Simulation summary

Sr2Cr3As2O2 in I4/mmm, no spin by MS1 => mean density of states in a window of roughly ±0.4 eV centred on E_F 0.703 states/eV per atom
MoPt4S6Se4 in P3m1 by rSCAN => mean density of states in a window of roughly ±0.4 eV centred on E_F 0.235 states/eV per atom
paramelaconite (Cu4O3), -2.4% (110) biaxial strain by PBEsol => mean density of states in a window of roughly ±0.4 eV centred on E_F 0.441 states/eV per atom, spin polarization ratio near the Fermi energy 2.56 %, maximum spin magnetic moment on a single atom 0.250 Bohr magnetons; vs experiment: Cu4O3 (I41/amd): ordered moment 0.46 μB (for Cu, on Cu²⁺, the only magnetic site, by neutron diffraction, on a natural single crystal)
MoReSe8W2 in Imm2 by GFN1-xTB (tight binding) => mean density of states in a window of roughly ±0.4 eV centred on E_F 0.225 states/eV per atom
Al6MoNb in Cmmm by PBEsol => mean density of states in a window of roughly ±0.4 eV centred on E_F 0.359 states/eV per atom
C2LaMn in P41 by optPBE-vdW => mean density of states in a window of roughly ±0.4 eV centred on E_F 0.480 states/eV per atom, spin polarization ratio near the Fermi energy -52.38 %, maximum spin magnetic moment on a single atom 2.356 Bohr magnetons
FeIr3Pd3Pt in Pmm2, parallel (FM) spin order by PBEsol => mean density of states in a window of roughly ±0.4 eV centred on E_F 1.172 states/eV per atom, spin polarization ratio near the Fermi energy 1.35 %, maximum spin magnetic moment on a single atom 2.854 Bohr magnetons
VTi3Te8 in R-3m by r2SCAN+rVV10 => mean density of states in a window of roughly ±0.4 eV centred on E_F 0.496 states/eV per atom, spin polarization ratio near the Fermi energy 32.54 %, maximum spin magnetic moment on a single atom 1.696 Bohr magnetons
In in Immm by r²SCAN => mean density of states in a window of roughly ±0.4 eV centred on E_F 0.436 states/eV per atom
HfWN2 in P-6, +1.6% biaxial strain in the (10-10) plane by WC => mean density of states in a window of roughly ±0.4 eV centred on E_F 0.183 states/eV per atom
TlSe-type In0.5Ga0.5Se, input structure in space group I4cm by HSE03 => mean density of states in a window of roughly ±0.4 eV centred on E_F 0.114 states/eV per atom
GeMnSc in Pnma by AM05 (remark: not the ground state) => mean density of states in a window of roughly ±0.4 eV centred on E_F 0.927 states/eV per atom, spin polarization ratio near the Fermi energy -21.41 %, maximum spin magnetic moment on a single atom 2.206 Bohr magnetons, total-energy difference E − E_P-62m 31.80 meV per atom